DFT results

## orthorhombic ordered Sn0.5Ge0.5O2 [No. 65]
PBE results
electron effective mass: 0.17 mₑ

## orthorhombic ordered In0.5Al0.5P0.75Sb0.25 [No. 38], Ima2 order
PBEsol results
electron effective mass: 0.12 mₑ

## SrTiO3 [P4mm]
PBE+SOC results
electron effective mass: 0.53 mₑ
expt.: SrTiO3 (Pm-3m): electron mass = 1.8 mₑ (roughly, a density-of-states mass, at light doping, below 9 K, from the electronic specific heat, on Nb-doped single crystals)

## rosiaite (lead metaantimonate)
RPBE results
electron effective mass: 0.41 mₑ

## Si3GeSn2 [Imm2]
r2SCAN results
electron effective mass: 0.18 mₑ

## hexagonal AgAuO4Sc2 [No. 187]
revPBE results
electron effective mass: 0.66 mₑ

## monoclinic iron arsenide sulfide [No. 14], -1.5% biaxial strain in the (001) plane
r2SCAN results
electron effective mass: 2.14 mₑ

## wurtzite cadmium(II) selenide [No. 186], +1.2% biaxial strain in the (0001) plane
LDA (VWN) results
remark: doubtful: the gap is so narrow that the bands may be inverted
electron effective mass: 0.03 mₑ
expt.: unstrained CdSe (P63mc): electron mass = 0.13 m_e (mean value)

## γ-lithium orthoarsenate
LDA results
electron effective mass: 0.62 mₑ

## orthorhombic B2Ga2N3P [No. 25], at 2 GPa
LDA results
electron effective mass: 0.39 mₑ

## rhombohedral ordered Sc0.5In0.5N [No. 166]
SCAN results
electron effective mass: 0.72 mₑ

## CaMnS2 [R3m]
PBEsol results
remark: not the ground state; doubtful
electron effective mass: 3.08 mₑ